Computed values

PET-OMat-S (machine-learned potential) predicts that Ba₄SnGeBi₄ (Cm) has a V/N of 40 Å^3/atom.
MACE-MPA-0 (machine-learned potential) predicts that bcc iron (+3% biaxial strain in the (110) plane) has a V/N of 12 Å^3/atom. Experimentally, unstrained Fe (Im-3m) has a volume of 11.78 Å³/atom (298 K, diffraction).
TM gives AlGa₂B₂N₅ (R3m) a V/N of 9 Å^3/atom.
LDA gives CeCu2Sn2 (I4/mmm) a V/N of 20 Å^3/atom.
r2SCAN gives Zn₂Cu₄MnMg (P4/mmm) a V/N of 13 Å^3/atom.
r2SCAN predicts that Ti3Ge (Pm-3n) has a V/N of 16 Å^3/atom.
r2SCAN predicts that Mg₂BaSi₂O₇ (C2/c) has a V/N of 13 Å^3/atom. In the lab, it shows a volume of 13.19 Å³/atom (diffraction).
PET-OMat-S (machine-learned potential) gives Cr4PtPdNi2 (Cmmm) (at 10 GPa) a V/N of 12 Å^3/atom.
PBEsol gives NiPdPtCr (P2/m) a V/N of 13 Å^3/atom.
PBEsol gives Pd₂LaMg (R3̄m) a V/N of 21 Å^3/atom.
PET-OMat-S (machine-learned potential) gives PdRhAs (P4/nmm) (+0.8% uniaxial strain along [100]) a V/N of 16 Å^3/atom.
PBEsol predicts that RuCoP₂ (P2₁/m) (-0.5% uniaxial strain along [010]) has a V/N of 12 Å^3/atom.